{"formula": "cubic perovskite strontium titanium oxide", "case": "Ba substituting for Sr (BaSr), on 1 of 8 sublattice sites", "xc": "r2SCAN meta-GGA", "calculated largest Eg near the Fermi energy [eV]": 2.250, "calculated energy separation between the highest filled and lowest empty states [eV]": 2.250, "measured": "undoped SrTiO3 (Pm-3m): band gap 3.2 eV (298 K)"}
{"formula": "ε-indium sulphide", "xc": "PW91", "remark": "doubtful", "calculated largest Eg near the Fermi energy [eV]": 0.750, "calculated energy separation between the highest filled and lowest empty states [eV]": 0.750, "measured": "In2S3 (β, I41/amd): band gap 2.1 eV (indirect)"}
{"formula": "InPS4", "sg": "C2, monoclinic", "case": "As substituting for P (AsP), 1-in-5 doping, with +0.75% equibiaxial strain parallel to (100)", "xc": "HSE06@PBE", "calculated largest Eg near the Fermi energy [eV]": 3.134, "calculated energy separation between the highest filled and lowest empty states [eV]": 3.134, "measured": "undoped InPS4 (I-4): band gap 3.44 eV"}
{"formula": "ordered LiTa0.5Nb0.5O3", "sg": "R3, rhombohedral", "case": "neutral Ta vacancy (VTa), 40 atoms per supercell", "xc": "DFT (PBE)", "calculated largest Eg near the Fermi energy [eV]": 2.143, "calculated energy separation between the highest filled and lowest empty states [eV]": 0.000}
{"formula": "TiO2-II", "sg": "Pbcn", "case": "Ga substituting for Ti, 25% Ga", "xc": "PBEsol+U", "calculated largest Eg near the Fermi energy [eV]": 2.378, "calculated energy separation between the highest filled and lowest empty states [eV]": 0.069, "measured": "TiO2 (Pbcn): band gap 3.18 eV (powder, nanostructure, valence-loss EELS and UV-VIS diffuse reflectance)"}
{"formula": "rutile MgF2", "sg": "P42/mnm", "case": "under +1.5% of biaxial strain in the (001) plane", "xc": "RPBE", "calculated largest Eg near the Fermi energy [eV]": 7.090, "calculated energy separation between the highest filled and lowest empty states [eV]": 7.090, "measured": "unstrained MgF2 (P42/mnm): band gap 12.4 eV (reflectance)"}
{"formula": "Ga2AlPAs2", "sg": "Imm2, orthorhombic", "case": "neutral Ga on the Al site (GaAl), 30 atoms per supercell", "xc": "AM05", "calculated largest Eg near the Fermi energy [eV]": 1.377, "calculated energy separation between the highest filled and lowest empty states [eV]": 1.377}
{"formula": "BaSrIn2O5", "sg": "Cc", "case": "Pb substituting for Ba, 1 in 4", "xc": "HSE06 hybrid DFT", "calculated largest Eg near the Fermi energy [eV]": 2.494, "calculated energy separation between the highest filled and lowest empty states [eV]": 2.494}
{"formula": "SbFeO3", "sg": "R3m, rhombohedral", "xc": "HSE06 hybrid DFT", "calculated largest Eg near the Fermi energy [eV]": 3.429, "calculated energy separation between the highest filled and lowest empty states [eV]": 3.429, "maximum atom-resolved spin moment [μB]": 4.139}
{"formula": "zinc monoxide (ZnO)", "sg": "F-43m, cubic", "case": "neutral O vacancy (VO), 32 atoms per supercell", "xc": "HSE06@PBE", "calculated largest Eg near the Fermi energy [eV]": 2.638, "calculated energy separation between the highest filled and lowest empty states [eV]": 2.638, "measured": "undoped ZnO (zinc blende, F-43m): band gap 3.27 eV"}
{"formula": "ordered Mg0.5Zn0.5WO4", "sg": "P2, monoclinic", "case": "neutral W vacancy (VW) (site 2 of 2), 24 atoms per supercell", "xc": "DFT (PBE)", "remark": "doubtful", "calculated largest Eg near the Fermi energy [eV]": 2.342}
{"formula": "ordered Hf0.75Zr0.25S1.25Se0.75", "sg": "Pm, monoclinic", "xc": "rVV10", "calculated largest Eg near the Fermi energy [eV]": 0.476, "calculated energy separation between the highest filled and lowest empty states [eV]": 0.476}
{"formula": "ordered GaSe0.5S0.5", "sg": "P-6m2, hexagonal", "case": "neutral S on the Se site (SSe), 72 atoms per supercell", "xc": "DFT-LDA", "calculated largest Eg near the Fermi energy [eV]": 0.795, "calculated energy separation between the highest filled and lowest empty states [eV]": 0.795}
{"formula": "Na3BiO4", "sg": "P2/c, monoclinic", "xc": "HSE06 hybrid DFT", "remark": "doubtful", "calculated largest Eg near the Fermi energy [eV]": 2.545, "measured": "band gap 2.61 eV (monoclinic, powder)"}
{"formula": "HInO2", "sg": "Pmn21", "case": "neutral F interstitial, 32-atom cell", "xc": "r²SCAN+D3(BJ)-ATM", "calculated largest Eg near the Fermi energy [eV]": 1.706, "calculated energy separation between the highest filled and lowest empty states [eV]": 0.831, "measured": "HInO2 (Pmn21): optical gap 3.7 eV (at an unstated temperature, by diffuse reflectance, on a powder)"}
{"formula": "Cu2PbO2", "sg": "C2/c, monoclinic", "case": "Zn substituting for Cu (ZnCu) (site 2 of 2), x_Zn = 25%", "xc": "DFT (PBE)", "calculated largest Eg near the Fermi energy [eV]": 0.361, "calculated energy separation between the highest filled and lowest empty states [eV]": 0.000, "measured": "undoped Cu2PbO2 (C2/c): band gap 1.7 eV (powder, optical measurement)"}